Calculated properties

Experimentally, Sn (Fd-3m) at ambient pressure has a volume of 34.19 Å³/atom (diffraction). Within DFT (r2SCAN), α-Sn (P = 1 GPa) is found to have a volume of 34.6 Å³/atom. Within DFT (PBEsol), antifluorite Li2S (Fm-3m) (at 1.5 GPa) is found to have a calculated smallest direct gap of 4.386 eV. hexagonal YB2 (P6/mmm) (in the unit cell of ScB2) was studied in DFT (r2SCAN), where its density of states within about 0.2 eV of the Fermi level equals 0.327 states/eV per atom, its mean Fermi velocity equals 5.727 10⁵ m/s, its Drude plasma energy (mean over directions) equals 5.647 eV, its Drude plasma energy (in the basal plane) equals 5.923 eV, its Drude plasma energy (along c) equals 5.053 eV and its resistivity times mean free path, ρλ (mean over directions) equals 9.971 10⁻¹⁶ Ω m². β-SrCN2 ((0001) in-plane biaxial strain of +1.6%, no out-of-plane cell relaxation) was studied in DFT (LDA), where its hole mass (harmonic mean over directions) equals 0.800 m_e, its energy relative to the unstrained cell equals 3.609 meV/atom and its mean in-plane stress, positive in tension equals 2.121 GPa.